Computed values

Task: estimate the PBEsol result for YAl2Ge2 (space group P-3m1).
Answer: volume per atom 20.4 Å^3/atom
Measurements on YAl2Ge2 (P-3m1) find a volume of 20.52 Å³/atom (diffraction).

Task: estimate the PBE result for Au₄N₃Br₂Cl (space group C2) (-1.5% uniaxial strain along [100]).
Answer: volume per atom 20.7 Å^3/atom